Relaxed structures from a DFT study of interstitial Ni in PbS (Fm-3m)

They can include metastable forms and reference structures, such as a clean host or a free molecule. Learned potentials proposed many of the starting structures, and made any amorphous part.

A periodic cell (NiPb27S27, charge +2, atomic moments summing to 1.7 μB), relaxed in r2SCAN+rVV10:
55
Lattice="8.9129 0 -8.9129 0 8.9129 -8.9129 8.9129 8.9129 0" pbc="T T T"
S 8.913 8.923 -14.847
S 11.915 12.089 -14.846
S 14.682 14.655 -14.67
Ni 13.43 13.103 -13.394
S 12.107 14.619 -12.087
S 9.037 5.945 -11.895
S 11.922 8.8 -11.895
Pb 8.916 8.884 -11.91
S 5.985 9.051 -11.872
S 8.908 11.895 -11.875
S 14.867 12.082 -11.895
Pb 8.935 14.86 -11.881
Pb 6.105 6.122 -11.739
Pb 11.674 11.647 -11.7
S 11.91 5.928 -9.023
Pb 11.875 14.852 -8.951
S 8.93 2.98 -8.915
Pb 8.92 5.919 -8.927
S 2.997 8.913 -8.932
Pb 5.932 8.874 -8.938
S 8.935 8.909 -8.911
Pb 11.887 8.873 -8.938
S 14.873 8.916 -8.894
S 5.971 11.877 -8.929
Pb 8.922 11.876 -8.932
S 11.892 11.878 -8.908
Pb 14.864 11.873 -8.93
Pb 5.959 14.857 -8.911
S 8.931 14.856 -8.914
S 5.949 5.931 -8.813
Pb 6.16 11.627 -6.184
S 2.88 6.042 -6.056
Pb 11.734 6.101 -6.103
Pb 8.91 2.96 -5.965
Pb 2.943 8.921 -5.987
Pb 8.915 8.872 -5.962
Pb 14.835 8.881 -5.956
S 11.889 9.046 -5.958
S 8.931 11.886 -5.957
Pb 8.894 14.852 -5.976
S 5.945 2.882 -5.937
Pb 2.985 2.969 -5.947
Pb 5.934 5.909 -5.948
S 8.816 5.938 -5.933
S 5.956 8.815 -5.934
S 2.995 2.864 -2.985
Pb 5.928 2.976 -3.005
Pb 2.985 5.91 -2.998
Pb 5.959 8.929 -2.969
S 8.956 8.929 -2.974
Pb 11.889 8.886 -3.004
Pb 8.92 11.872 -2.982
S 6.07 6.048 -2.875
Pb 2.962 2.957 -0.019
Pb 8.911 8.909 -0.019

A periodic cell (NiPb27S27, charge +4, atomic moments summing to 3.1 μB), relaxed in r2SCAN+rVV10 with forces of up to 0.13 eV/Å left:
55
Lattice="8.9129 0 -8.9129 0 8.9129 -8.9129 8.9129 8.9129 0" pbc="T T T"
Pb 14.86 17.799 -14.862
Pb 8.93 5.953 -14.831
S 8.906 8.925 -14.842
Pb 11.859 8.887 -14.828
S 14.792 14.762 -14.795
S 12.099 11.997 -14.709
Ni 13.837 13.026 -13.822
S 14.714 12.001 -12.083
Pb 8.93 2.993 -11.864
S 8.882 5.972 -11.863
Pb 8.905 8.916 -11.881
Pb 14.823 8.89 -11.868
S 5.906 9 -11.891
S 8.818 11.924 -11.881
S 11.859 14.842 -11.853
Pb 11.84 5.96 -11.846
S 11.849 8.886 -11.849
Pb 11.746 11.857 -11.751
Pb 5.953 6.098 -11.737
Pb 5.911 8.837 -8.993
S 5.949 11.892 -9.031
Pb 8.982 11.915 -8.983
Pb 8.895 0.008 -8.895
Pb 5.947 2.959 -8.886
S 8.902 2.975 -8.9
Pb 11.858 2.993 -8.935
Pb 8.906 5.94 -8.91
Pb 14.83 5.949 -8.928
Pb 2.926 5.973 -8.889
S 11.874 5.975 -8.882
S 2.957 8.944 -8.872
S 8.889 8.93 -8.892
Pb 11.87 8.916 -8.915
S 14.842 8.928 -8.899
S 8.891 14.864 -8.883
S 5.922 5.942 -8.842
S 11.886 11.918 -8.82
Pb 6.355 11.448 -6.357
S 6.028 2.883 -6.025
Pb 8.886 2.953 -5.952
Pb 11.739 6.087 -5.96
Pb 2.984 2.989 -5.941
Pb 5.909 5.902 -5.918
S 8.837 5.934 -5.91
S 2.931 6.009 -5.89
S 5.944 8.769 -5.941
Pb 8.986 8.838 -5.92
S 11.9 8.998 -5.907
S 9.031 11.893 -5.942
Pb 5.934 2.988 -2.991
S 8.872 8.948 -2.953
Pb 2.923 0.036 -2.93
S 2.892 2.972 -2.89
S 5.895 6.007 -2.929
Pb 8.887 5.981 -2.927

A periodic cell (NiPb27S27), relaxed in r2SCAN+rVV10:
55
Lattice="8.9129 0 -8.9129 0 8.9129 -8.9129 8.9129 8.9129 0" pbc="T T T"
S 8.918 8.9 -14.852
Pb 11.886 8.938 -14.852
Pb 8.925 11.873 -14.857
Pb 14.857 17.806 -14.854
S 11.985 11.999 -14.758
S 14.769 14.731 -14.769
Ni 13.355 13.467 -13.359
S 14.756 12 -11.982
S 11.967 14.737 -11.965
S 9.018 5.928 -11.887
S 11.882 8.795 -11.889
Pb 8.92 8.911 -11.896
Pb 14.848 8.935 -11.887
S 5.94 9.034 -11.891
S 8.811 11.869 -11.891
Pb 8.916 14.848 -11.885
Pb 11.888 17.8 -11.883
Pb 6.054 6.057 -11.773
Pb 11.789 11.8 -11.789
S 11.886 5.927 -9.013
S 5.937 11.869 -9.012
Pb 8.917 0.011 -8.911
S 8.912 2.978 -8.92
Pb 8.914 5.926 -8.913
S 2.974 8.902 -8.907
Pb 5.934 8.91 -8.909
S 8.913 8.909 -8.915
Pb 11.888 8.908 -8.923
S 14.858 8.9 -8.919
Pb 2.971 11.873 -8.901
Pb 8.914 11.873 -8.913
Pb 14.858 11.875 -8.923
Pb 5.945 14.853 -8.915
S 8.911 14.86 -8.916
Pb 11.883 14.852 -8.921
S 5.94 5.926 -8.81
S 11.887 11.872 -8.809
Pb 11.768 6.05 -6.056
S 6.015 2.87 -6.015
S 2.899 6.034 -6.014
Pb 6.032 11.805 -6.027
Pb 2.995 3.008 -5.918
Pb 5.92 5.907 -5.916
S 8.811 5.926 -5.944
S 5.94 8.795 -5.946
Pb 8.905 8.908 -5.941
S 11.891 9.033 -5.94
S 9.018 11.871 -5.943
Pb 8.909 14.852 -5.946
Pb 5.921 3.01 -2.994
Pb 2.999 5.908 -2.992
S 8.907 8.902 -2.969
Pb 8.903 11.875 -2.971
S 2.897 2.87 -2.897
S 6.017 6.032 -2.897

A periodic cell (NiPb27S27, charge +3, atomic moments summing to 1 μB), relaxed in r2SCAN+rVV10:
55
Lattice="8.9129 0 -8.9129 0 8.9129 -8.9129 8.9129 8.9129 0" pbc="T T T"
S 11.902 12.098 -14.859
S 8.912 8.914 -14.847
S 14.665 14.672 -14.657
Ni 13.429 13.059 -13.396
S 12.123 14.641 -12.108
S 9.037 5.937 -11.904
S 11.923 8.817 -11.898
Pb 8.919 8.882 -11.905
Pb 14.88 8.933 -11.876
S 5.978 9.023 -11.876
S 8.923 11.908 -11.877
S 14.878 12.094 -11.887
Pb 8.942 14.869 -11.874
Pb 6.103 6.112 -11.741
Pb 11.678 11.634 -11.703
S 11.919 5.923 -9.029
S 8.931 2.99 -8.913
Pb 8.925 5.931 -8.924
S 2.998 8.906 -8.934
Pb 5.938 8.875 -8.935
S 8.934 8.908 -8.911
Pb 11.884 8.875 -8.939
S 14.867 8.912 -8.894
S 5.969 11.893 -8.917
Pb 8.925 11.87 -8.929
S 11.897 11.89 -8.928
Pb 14.865 11.861 -8.927
S 8.927 14.844 -8.912
Pb 5.966 14.865 -8.906
Pb 11.874 14.86 -8.946
S 5.941 5.926 -8.813
Pb 6.157 11.612 -6.18
Pb 11.738 6.095 -6.103
Pb 8.91 2.948 -5.967
S 2.893 6.011 -6.042
Pb 2.939 8.926 -5.991
Pb 8.914 8.874 -5.963
Pb 14.836 8.896 -5.953
S 11.89 9.021 -5.957
S 8.909 11.898 -5.952
Pb 11.886 11.854 -5.959
Pb 8.894 14.86 -5.973
S 5.926 2.934 -5.926
Pb 5.937 5.932 -5.949
S 8.812 5.933 -5.923
S 5.952 8.832 -5.932
S 3.009 2.918 -3.003
Pb 5.936 2.945 -2.999
Pb 2.985 5.931 -2.99
S 8.956 8.923 -2.978
Pb 11.892 8.898 -3.004
Pb 8.922 11.859 -2.979
S 6.056 6.01 -2.893
Pb 2.961 2.945 -0.02
Pb 8.908 8.904 -0.022

A periodic cell (NiPb27S27, charge +2, atomic moments summing to 1.7 μB), relaxed in r2SCAN+rVV10 with forces of up to 0.10 eV/Å left:
55
Lattice="8.9129 0 -8.9129 0 8.9129 -8.9129 8.9129 8.9129 0" pbc="T T T"
Pb 11.904 11.878 -17.772
Pb 8.833 6.043 -14.855
Pb 6.077 8.817 -14.854
S 8.947 8.978 -14.925
Pb 8.991 11.879 -14.853
S 14.823 14.816 -14.883
S 12.006 11.811 -14.754
Pb 11.92 14.805 -14.841
S 8.905 5.935 -11.955
S 8.918 11.888 -11.982
Pb 5.981 5.94 -11.866
S 5.917 8.922 -11.926
Pb 8.943 8.894 -11.881
S 11.871 8.896 -11.895
Pb 11.94 11.853 -11.85
S 14.831 11.876 -11.928
S 11.872 14.813 -11.938
Pb 11.896 5.944 -11.836
Pb 2.992 8.817 -11.769
Pb 6.071 11.881 -11.781
S 8.848 2.972 -8.994
Pb 2.996 6.04 -9.015
S 8.871 8.895 -8.977
Pb 8.847 11.854 -9.01
S 8.862 14.835 -8.987
Pb 5.966 2.984 -8.911
S 5.893 5.935 -8.943
Pb 8.909 5.966 -8.934
S 11.829 5.98 -8.935
Pb 5.968 8.888 -8.905
Pb 11.881 8.901 -8.888
S 14.805 8.925 -8.931
S 2.925 8.973 -8.9
S 5.866 11.886 -8.931
S 11.738 11.973 -8.716
Ni 10.948 13.025 -6.896
S 9.129 11.973 -6.111
S 6.135 2.946 -5.991
S 2.972 5.866 -5.966
Pb 6.009 5.946 -5.954
S 8.911 5.981 -6.021
S 5.954 8.901 -5.975
Pb 8.96 8.898 -5.965
S 11.91 8.763 -5.936
Pb 3.029 8.874 -5.91
Pb 6 11.854 -5.907
Pb 3.45 2.534 -5.489
Pb 0.026 2.976 -2.965
S 5.927 5.915 -3.002
Pb 8.905 5.965 -2.997
Pb 5.978 8.891 -2.959
S 8.916 8.919 -3.042
S 2.947 2.941 -2.805
Pb 5.942 5.964 -0.028
Pb 8.899 8.914 -0.04

A periodic cell (NiPb27S27, charge +2, atomic moments summing to 1.7 μB), relaxed in r2SCAN+rVV10 with forces of up to 0.11 eV/Å left:
55
Lattice="8.9129 0 -8.9129 0 8.9129 -8.9129 8.9129 8.9129 0" pbc="T T T"
Pb 17.78 14.861 -14.858
S 8.917 8.907 -14.838
S 11.964 11.872 -14.809
S 14.87 14.889 -14.84
Ni 12.85 10.706 -13.108
S 14.638 11.691 -11.999
Pb 8.904 2.995 -11.862
S 8.905 5.936 -11.872
Pb 11.874 5.988 -11.876
Pb 8.896 8.905 -11.895
S 11.983 8.995 -11.879
Pb 5.927 11.887 -11.856
S 8.828 11.885 -11.869
Pb 14.845 14.843 -11.888
S 5.995 8.808 -11.831
S 11.853 14.953 -11.837
Pb 11.536 12.263 -11.517
S 5.926 11.867 -8.971
Pb 5.957 2.965 -8.9
S 8.907 2.963 -8.908
Pb 11.883 3.002 -8.895
S 5.945 5.929 -8.896
Pb 8.895 5.949 -8.916
Pb 2.964 6.016 -8.858
S 11.893 5.952 -8.883
Pb 14.838 5.953 -8.898
S 2.992 8.936 -8.932
Pb 5.944 8.881 -8.908
S 8.939 8.92 -8.9
Pb 11.868 8.911 -8.921
S 14.87 8.91 -8.86
Pb 17.782 8.908 -8.925
S 11.856 11.904 -8.85
S 8.924 14.843 -8.902
Pb 8.839 11.882 -8.841
Pb 2.852 8.737 -6.101
S 5.971 2.994 -5.992
Pb 5.95 5.953 -5.964
Pb 8.847 8.881 -5.981
Pb 14.832 8.909 -5.961
Pb 6.057 11.949 -6.014
Pb 2.961 2.963 -5.916
Pb 8.898 2.968 -5.94
S 2.981 5.892 -5.916
S 8.93 5.925 -5.925
Pb 11.871 5.96 -5.948
S 11.879 8.914 -5.933
S 8.968 11.867 -5.934
S 5.894 8.978 -5.849
S 5.924 5.823 -2.955
Pb 8.825 6.012 -2.98
S 8.979 8.928 -2.959
Pb 11.856 8.937 -3.005
S 2.875 3.018 -2.942
Pb 6.032 8.806 -2.919

A periodic cell (NiPb27S27, charge +1, atomic moments summing to 0.9 μB), relaxed in r2SCAN+rVV10 with forces of up to 0.14 eV/Å left:
55
Lattice="8.9129 0 -8.9129 0 8.9129 -8.9129 8.9129 8.9129 0" pbc="T T T"
Pb 11.865 8.947 -14.88
Pb 14.809 11.906 -14.902
S 8.991 8.948 -14.833
S 11.946 11.929 -14.807
Pb 11.975 14.896 -14.804
S 14.939 14.9 -14.821
S 9.003 5.985 -12.048
Pb 14.751 14.895 -11.978
Pb 11.855 5.991 -11.923
Pb 8.899 8.925 -11.946
Pb 14.819 8.946 -11.927
S 11.934 8.976 -11.86
S 8.954 11.919 -11.861
Pb 11.839 11.907 -11.933
S 5.993 8.941 -11.846
S 14.911 11.937 -11.835
S 11.925 14.916 -11.804
Pb 8.45 5.543 -9.367
Pb 11.908 9.013 -8.962
Pb 8.844 11.881 -8.984
S 8.78 14.749 -8.962
S 8.944 2.798 -8.886
Pb 11.818 3.002 -8.938
S 9.02 8.741 -8.877
Pb 5.876 8.939 -8.928
S 14.92 8.934 -8.88
S 3.031 9.051 -8.868
Pb 14.72 11.841 -8.944
S 5.966 11.927 -8.879
S 11.886 12.021 -8.857
Pb 11.784 14.906 -8.934
S 5.744 5.994 -8.842
S 11.673 6.139 -8.789
Ni 9.819 6.969 -7.72
Pb 5.93 0.051 -5.964
Pb 8.886 2.947 -6.001
Pb 2.973 3.028 -5.956
S 8.987 5.938 -5.974
Pb 5.886 5.981 -5.97
Pb 8.885 14.89 -6.024
S 6.015 3.02 -5.91
S 3.04 6.002 -5.854
S 6.017 8.957 -5.904
S 11.966 8.992 -5.881
Pb 8.878 9.055 -5.883
S 8.986 11.949 -5.934
Pb 8.89 11.84 -3.083
Pb 2.968 0.06 -2.983
Pb 5.893 2.976 -3.023
Pb 8.855 5.944 -2.982
S 3.011 3.035 -2.913
S 5.996 5.979 -2.931
S 8.96 8.934 -2.943
Pb 5.895 5.954 -0.064
Pb 8.866 8.859 -0.044

A periodic cell (NiPb27S27, charge +1, atomic moments summing to 0.9 μB), relaxed in r2SCAN+rVV10:
55
Lattice="8.9129 0 -8.9129 0 8.9129 -8.9129 8.9129 8.9129 0" pbc="T T T"
Pb 15.249 17.373 -15.229
S 9.056 8.95 -14.836
Pb 8.917 11.876 -14.836
S 11.826 11.964 -14.836
S 14.846 14.609 -14.829
Pb 11.894 14.844 -14.839
S 5.933 9.073 -11.981
Pb 11.867 5.949 -11.858
S 8.921 5.978 -11.868
Pb 8.926 8.937 -11.882
S 11.884 8.963 -11.872
S 8.938 11.917 -11.865
Pb 11.884 11.905 -11.87
Pb 8.927 14.851 -11.878
S 11.889 14.9 -11.865
Pb 14.85 14.85 -11.887
Pb 8.916 3.01 -11.847
Pb 5.966 11.973 -11.815
S 14.865 11.986 -11.802
Pb 2.866 8.898 -11.748
Pb 0.067 8.927 -8.957
S 14.869 8.951 -9.045
Pb 5.945 14.776 -8.975
S 8.925 2.994 -8.896
Pb 11.859 3.009 -8.909
Pb 8.918 5.946 -8.903
S 5.951 5.954 -8.896
S 11.904 5.974 -8.895
S 2.979 8.947 -8.881
Pb 5.951 8.889 -8.922
S 8.926 8.942 -8.899
Pb 11.897 8.93 -8.919
Pb 8.919 11.882 -8.906
S 11.898 11.912 -8.906
Pb 14.849 11.875 -8.905
Pb 11.888 14.848 -8.918
S 8.919 14.886 -8.888
S 5.951 11.884 -8.837
Pb 2.909 3.07 -5.955
S 6.017 8.743 -6.016
Pb 0.072 5.868 -5.93
Pb 5.964 5.879 -5.95
S 2.979 6.033 -5.924
S 8.914 5.952 -5.917
Pb 3.019 8.923 -5.919
Pb 8.938 8.896 -5.931
S 11.953 9.024 -5.933
Pb 5.944 11.798 -5.933
S 8.859 11.887 -5.92
S 5.845 2.735 -5.816
Ni 4.787 0.961 -4.84
S 5.95 6.051 -2.961
Pb 5.941 8.921 -3.005
S 2.968 3.019 -2.945
S 8.902 8.95 -2.948

A periodic cell (NiPb27S27), relaxed in r2SCAN+rVV10 with forces of up to 0.11 eV/Å left:
55
Lattice="8.9129 0 -8.9129 0 8.9129 -8.9129 8.9129 8.9129 0" pbc="T T T"
Pb 11.891 11.873 -17.8
S 14.789 14.878 -14.915
Pb 5.957 8.898 -14.834
S 8.872 8.864 -14.844
Pb 11.86 8.859 -14.814
Pb 8.898 11.88 -14.819
S 11.778 11.869 -14.837
Pb 17.793 14.788 -14.772
Ni 16.329 11.876 -13.344
Pb 3.038 8.855 -11.861
S 5.944 8.869 -11.917
S 11.883 8.897 -11.895
Pb 5.969 11.876 -11.887
S 8.908 11.869 -11.873
Pb 11.857 11.876 -11.861
S 11.877 14.834 -11.892
Pb 14.937 14.781 -11.916
S 8.943 5.957 -11.846
Pb 8.941 8.888 -11.847
S 14.818 11.873 -11.846
Pb 8.943 14.862 -11.843
S 5.959 11.869 -9.012
Pb 5.945 2.964 -8.864
Pb 3.003 5.943 -8.883
S 5.926 5.926 -8.945
S 11.863 5.91 -8.926
S 2.949 8.911 -8.926
Pb 5.974 8.856 -8.93
S 8.894 8.897 -8.905
Pb 11.911 8.897 -8.883
S 14.833 8.9 -8.942
Pb 8.926 11.875 -8.927
S 11.873 11.868 -8.922
S 8.896 14.832 -8.906
S 8.88 2.95 -8.806
Pb 8.931 5.983 -8.843
Pb 0.02 8.852 -8.843
Pb 5.649 11.866 -6.232
S 2.931 5.926 -5.955
S 5.876 8.874 -5.999
S 11.844 8.9 -5.959
S 8.923 11.868 -5.95
Pb 3.008 2.963 -5.932
S 5.927 2.964 -5.936
Pb 5.958 5.945 -5.919
S 8.876 5.953 -5.928
Pb 11.865 5.98 -5.905
Pb 8.884 8.965 -5.855
S 3.069 2.95 -3
S 5.946 5.965 -3.002
Pb 6.024 8.968 -2.997
Pb 3.038 5.98 -2.949
S 8.944 8.876 -2.934
Pb 0.31 2.958 -2.668
Pb 5.972 5.985 -0.012

A periodic cell (NiPb27S27), relaxed in r2SCAN+rVV10 with forces of up to 0.12 eV/Å left:
55
Lattice="8.9129 0 -8.9129 0 8.9129 -8.9129 8.9129 8.9129 0" pbc="T T T"
Pb 12.292 12.231 -17.445
S 8.874 8.855 -14.872
S 14.812 14.819 -14.918
Pb 6.001 8.889 -14.821
Pb 8.963 11.853 -14.821
Pb 11.936 14.9 -14.752
S 11.803 11.839 -14.714
S 8.842 11.841 -11.971
S 8.869 5.925 -11.947
S 11.86 8.816 -11.948
Pb 3.026 8.884 -11.875
S 5.945 8.86 -11.942
Pb 8.973 8.89 -11.851
S 14.773 11.831 -11.94
Pb 6 11.855 -11.858
Pb 8.96 14.82 -11.863
S 11.839 14.756 -11.923
Pb 6.009 5.929 -11.836
Pb 11.937 11.861 -11.803
S 8.995 2.86 -9.007
S 5.916 5.913 -8.965
S 11.849 6.129 -8.969
S 8.869 8.811 -8.952
S 14.812 8.89 -8.971
S 2.915 9.074 -8.99
S 6.11 11.836 -9.02
S 8.899 14.752 -8.98
Pb 6.026 2.965 -8.863
Pb 8.994 5.924 -8.893
Pb 3.046 5.987 -8.861
Pb 0.038 8.878 -8.884
Pb 5.994 8.908 -8.902
Pb 11.945 8.986 -8.884
Pb 9.024 11.862 -8.881
S 11.956 12 -8.87
Pb 6.077 14.893 -8.888
S 5.892 2.943 -6.008
S 2.938 5.913 -5.987
S 8.874 5.897 -6.004
S 5.903 8.891 -5.998
S 11.846 8.891 -6.01
S 8.879 11.831 -6.045
Pb 3.043 2.966 -5.887
Pb 0.07 5.926 -5.899
Pb 6.007 5.942 -5.901
Pb 3.005 8.909 -5.918
Pb 8.953 8.876 -5.931
Pb 6.059 11.858 -5.858
S 5.894 5.897 -3.027
S 8.854 8.836 -3.045
Pb 5.977 8.874 -2.959
Pb 8.931 11.857 -2.978
S 2.895 2.867 -2.909
Pb 3.015 5.932 -2.917
Ni 1.886 1.927 -1.104

A periodic cell (NiPb27S27, charge +2, atomic moments summing to 1.7 μB), relaxed in r2SCAN+rVV10:
55
Lattice="8.9129 0 -8.9129 0 8.9129 -8.9129 8.9129 8.9129 0" pbc="T T T"
Pb 11.881 8.961 -14.852
Pb 14.822 11.89 -14.886
S 8.997 8.971 -14.836
S 11.951 11.901 -14.785
Pb 11.962 14.848 -14.775
S 14.949 14.907 -14.845
S 8.959 5.952 -12.056
Pb 14.74 14.88 -11.996
Pb 11.871 5.972 -11.898
Pb 8.896 8.943 -11.947
Pb 14.817 8.947 -11.911
S 8.947 11.897 -11.876
Pb 11.847 11.89 -11.909
S 5.985 8.927 -11.846
S 11.914 8.949 -11.807
S 14.907 11.94 -11.834
S 11.895 14.913 -11.786
Pb 8.453 5.528 -9.371
Pb 8.845 11.878 -8.979
S 8.79 14.826 -9.016
S 8.908 2.846 -8.913
Pb 11.823 2.986 -8.922
S 5.76 5.968 -8.867
Pb 5.874 8.95 -8.924
S 8.918 8.873 -8.902
S 14.899 8.913 -8.877
Pb 11.968 9.038 -8.931
Pb 14.714 11.821 -8.938
S 5.954 11.92 -8.876
Pb 11.805 14.879 -8.922
S 2.981 8.993 -8.821
S 11.873 11.992 -8.835
S 11.664 6.08 -8.739
Ni 9.835 7.124 -7.952
S 9.076 6.056 -6.129
Pb 8.904 2.979 -5.998
S 8.984 11.976 -5.952
Pb 8.9 14.878 -6.013
Pb 5.95 0.054 -5.932
Pb 2.98 3.008 -5.927
S 6.016 3.026 -5.921
S 3.05 5.987 -5.857
Pb 5.924 5.979 -5.949
S 6.015 8.947 -5.909
S 11.962 8.93 -5.856
Pb 8.887 9.046 -5.848
Pb 8.889 11.826 -3.103
Pb 2.983 0.058 -2.954
Pb 5.895 2.976 -3.013
Pb 8.859 5.934 -3.018
S 2.993 3.028 -2.897
S 5.981 5.981 -2.934
S 8.952 8.898 -2.921
Pb 5.891 5.938 -0.052
Pb 8.876 8.893 -0.029

A periodic cell (NiPb27S27), relaxed in r2SCAN+rVV10:
55
Lattice="8.9129 0 -8.9129 0 8.9129 -8.9129 8.9129 8.9129 0" pbc="T T T"
Pb 11.84 8.94 -14.89
Pb 14.801 11.903 -14.906
S 8.947 9.014 -14.793
S 11.931 11.909 -14.805
S 14.943 14.909 -14.812
S 9.008 5.991 -12.022
Pb 14.741 14.886 -11.989
Pb 11.846 5.99 -11.936
Pb 8.894 8.93 -11.93
Pb 14.803 8.948 -11.929
S 11.934 8.982 -11.868
Pb 11.828 11.904 -11.932
S 5.995 8.941 -11.832
S 8.956 11.919 -11.846
S 14.905 11.932 -11.831
S 11.924 14.916 -11.795
Pb 8.517 5.61 -9.303
Pb 14.78 5.96 -8.977
Pb 8.849 11.842 -8.967
S 8.87 14.785 -8.951
Pb 11.791 14.882 -8.956
S 8.952 2.829 -8.87
Pb 11.813 2.998 -8.934
Pb 5.887 8.929 -8.927
S 14.912 8.947 -8.861
S 3.027 9.018 -8.875
Pb 11.849 8.953 -8.941
S 5.975 11.92 -8.871
Pb 14.73 11.854 -8.942
S 11.901 11.979 -8.858
S 5.798 5.991 -8.817
S 11.801 6.055 -8.825
S 8.983 8.747 -8.834
Ni 10.012 6.958 -7.805
Pb 5.917 0.047 -5.963
Pb 8.884 2.994 -6.006
Pb 5.888 5.987 -5.978
S 9 6.051 -6.014
Pb 8.87 8.943 -5.963
Pb 11.85 11.93 -5.968
Pb 8.864 14.878 -6.023
S 5.997 3.02 -5.896
S 3.041 5.993 -5.87
Pb 11.883 5.981 -5.94
S 5.951 8.975 -5.892
S 11.953 9.002 -5.871
S 8.966 11.975 -5.92
Pb 8.875 11.85 -3.091
Pb 2.945 0.05 -2.99
Pb 5.891 2.976 -3.019
Pb 8.845 5.958 -3.033
S 3.018 3.028 -2.914
S 5.998 5.978 -2.915
S 8.967 8.946 -2.905
Pb 8.857 8.866 -0.045

A periodic cell (NiPb27S27, charge +2, atomic moments summing to 1.7 μB), relaxed in r2SCAN+rVV10:
55
Lattice="8.9129 0 -8.9129 0 8.9129 -8.9129 8.9129 8.9129 0" pbc="T T T"
Pb 8.928 8.884 -17.774
S 14.861 14.843 -15.011
Pb 11.847 8.904 -14.864
S 8.901 8.873 -14.787
Pb 8.913 11.833 -14.83
S 11.881 11.869 -14.819
Pb 14.372 15.271 -12.324
Pb 11.825 5.943 -11.914
Pb 8.858 8.908 -11.862
S 11.856 8.909 -11.861
Pb 14.794 8.919 -11.914
S 5.9 9.037 -11.894
Pb 11.814 11.858 -11.873
S 14.829 11.928 -11.864
S 8.895 11.838 -11.808
S 11.693 14.862 -11.843
S 8.73 5.856 -11.732
Ni 6.926 4.764 -10.987
S 6.098 5.785 -9.147
S 8.947 2.959 -8.852
S 11.955 5.908 -8.907
S 14.879 8.798 -8.935
S 3 8.874 -8.905
Pb 5.939 8.9 -8.927
S 8.935 8.9 -8.859
Pb 11.851 8.907 -8.909
Pb 2.969 11.834 -8.873
S 5.979 11.785 -8.897
Pb 8.911 11.834 -8.881
S 11.913 11.859 -8.893
Pb 11.851 14.817 -8.908
Pb 8.975 5.941 -8.81
Pb 14.825 11.775 -8.813
S 8.97 14.821 -8.844
Pb 5.878 5.947 -5.967
Pb 11.754 5.915 -6.044
Pb 14.833 8.979 -6.044
Pb 5.931 11.855 -5.984
Pb 11.842 11.857 -5.959
S 5.935 2.98 -5.898
S 2.972 5.915 -5.903
S 5.934 8.893 -5.938
Pb 8.876 8.905 -5.941
S 11.888 8.872 -5.91
S 8.904 11.862 -5.872
Pb 8.885 14.817 -5.944
S 8.884 5.909 -5.84
S 5.827 5.98 -3.077
Pb 5.905 2.992 -2.978
Pb 8.828 5.918 -2.967
Pb 11.748 8.98 -2.96
Pb 9.004 11.74 -2.975
S 2.983 2.987 -2.944
S 8.868 8.832 -2.902
Pb 5.912 5.92 -0.041

A periodic cell (NiPb27S27, charge +1, atomic moments summing to 0.9 μB), relaxed in r2SCAN+rVV10:
55
Lattice="8.9129 0 -8.9129 0 8.9129 -8.9129 8.9129 8.9129 0" pbc="T T T"
S 14.978 14.638 -14.981
S 11.819 11.889 -14.864
Pb 11.901 14.858 -14.854
S 8.919 9.043 -14.85
Pb 9.037 6.115 -14.738
Pb 14.709 11.702 -14.731
S 5.948 8.908 -11.899
Pb 8.899 8.898 -11.898
S 11.885 8.917 -11.891
S 8.914 11.891 -11.942
Pb 11.887 11.882 -11.905
Pb 8.92 14.862 -11.868
S 11.879 14.861 -11.891
Pb 14.839 14.856 -11.918
S 8.907 5.941 -11.819
S 14.849 11.886 -11.831
Pb 9.081 11.673 -9.099
S 8.95 2.889 -8.953
S 5.872 6.055 -8.999
Pb 14.73 6.1 -9.041
Pb 5.942 2.994 -8.924
Pb 8.895 5.907 -8.91
S 11.806 5.939 -8.917
S 8.903 8.801 -8.908
S 2.96 8.912 -8.914
Pb 5.924 8.921 -8.938
Pb 11.88 8.895 -8.924
S 14.847 9.053 -8.925
S 11.934 11.888 -8.928
S 6 12.076 -8.855
Pb 11.852 14.859 -8.936
Pb 8.907 17.801 -8.928
S 8.809 14.701 -8.817
Ni 7.477 13.243 -7.458
Pb 8.905 2.996 -5.96
S 3.047 5.936 -5.951
Pb 5.953 5.903 -5.964
S 5.953 8.767 -5.958
Pb 2.973 8.904 -5.961
S 11.891 8.91 -5.954
Pb 14.845 8.892 -5.954
S 8.852 12.053 -5.998
S 5.896 2.851 -5.904
S 8.991 6.04 -5.882
Pb 8.915 8.927 -5.946
Pb 11.862 11.876 -5.949
S 5.941 5.934 -3.057
S 2.968 2.986 -2.978
Pb 5.932 2.963 -2.968
Pb 2.971 5.929 -2.982
Pb 5.937 8.9 -2.99
S 8.909 8.913 -2.966
Pb 11.877 8.917 -2.984
Pb 8.907 11.879 -2.995
Pb 2.976 2.967 -0.012
